Hf2ZrNbS8 (space group P3m1, No. 156) was studied in rMS-RPBEl, where its theoretical E_g equals 0.0 eV.

AlGaTe2 (space group P4/nmm) was studied in HSE06, where its mean atomic volume equals 25 Å³/atom.

Within r2SCAN, Rb2MoF6 (space group P-3m1, No. 164) is found to have a lowest photon energy hν with α ≥ 10 μm⁻¹ of 5.101 eV, a spectral reflectance at 589 nm of 5.213 %, a real part of the complex refractive index at 589 nm of 1.592, an extinction coefficient at 589 nm of 0.000, a real part of the complex refractive index at 193 nm of 1.529 and an extinction coefficient at 193 nm of 0.199.

Within MS2, Ge4RuP4 (space group P1, No. 1) (-2.25% uniaxial strain along [100], other dimensions held) (remark: doubtful: the k-points may have missed a band edge, or a crossing of bands) is found to have a harmonic average of the effective mass of holes over crystal directions of 0.382 m₀.

Within LDA, Se (space group C2/m, No. 12) is found to have a mean atomic volume of 25 Å³/atom. In the lab, Se (P21/c) shows a volume of 30.28 Å³/atom (diffraction).

Within HSE06, BaAu4Bi4 (space group I4/m, No. 87) is found to have a formation enthalpy of -0.2 eV/atom.

Within MACE-MPA-0 (machine-learned potential), Mg4GaPb (space group Fd-3m, No. 227) is found to have a G_H of 18.60 GPa, an E_Hill of 47.95 GPa, a highest Γ-point phonon frequency of the simulation cell of 218.0 cm^-1, an energy relative to the P4/mmm ordering of -2.009 meV atom⁻¹, a Poisson's ratio (Voigt–Reuss–Hill average) of 0.289 and a polycrystalline longitudinal sound velocity of 3.888 km s⁻¹.

HfPtS3Te (space group P3m1, No. 156) (+4.5% uniaxial strain along [0001], other dimensions held) was studied in TPSS, where its lowest photon energy hν with α ≥ 10 μm⁻¹ equals 1.352 eV, its spectral reflectance at 589 nm equals 36.16 %, its real part of the complex refractive index at 589 nm equals 3.482, its extinction coefficient at 589 nm equals 1.315, its real part of the complex refractive index at 193 nm equals 1.877 and its extinction coefficient at 193 nm equals 2.019.